Computed values

* Zr2OsCo [R-3m]: PET-OMat-S (machine-learned potential) (remark: not the ground state) ΔEf -0.5 eV/atom
* TaAg8 [I4/mmm]: SevenNet-0 (machine-learned potential) (remark: without LO-TO splitting) highest optical phonon frequency at Γ 146 cm⁻¹
* Zn5Te2SSe2 [P1], P1 order with 39% unlike pairs: DFT-HSE06 volume per atom 25 Å³/atom
* C4H10N4O2 [P21/c], +1.8% shear strain between [010] and [001]: HSE06+D3 calculated Eg^dir 5.890 eV, E_strain 0.044 meV per atom, shear stress 0.185 GPa
* NiV2S6 [C2/m]: rev-vdW-DF2 volume per atom 16 Å³/atom
* Li2HgGeS2Se2 [Fmm2], -2% biaxial strain in the (001) plane: WC calculated Eg 1.2 eV
* Rh8Au [I4/mmm]: GFN1-xTB (tight binding) incompressibility 182 GPa
* SrLiP [P63/mmc], on the lattice of SrLiAs: DFT-r2SCAN incompressibility 36 GPa
* Pb2SnS3 [Pmmn], +0.5% biaxial strain in the (001) plane: DFT-r2SCAN calculated Eg 0.8 eV
* gamma′-TiCo3, +1.5% uniaxial strain along [111]: PET-OMat-S (machine-learned potential) volume per atom 12 Å³/atom; vs measured: unstrained TiCo3 (Pm-3m): volume 11.80 Å³/atom (diffraction)
* CoNiPt2 [P-1]: DFT-PBEsol a-axis length 4.608 angstrom, b-axis length 5.220 angstrom, c-axis lattice parameter 5.231 angstrom, crystal density 16.32 g/cm³, ⟨dNN⟩ 2.544 angstrom
* Ta2Pt2S6TeSe [Cm]: r2SCAN+D3(BJ) ΔEf -0.7 eV/atom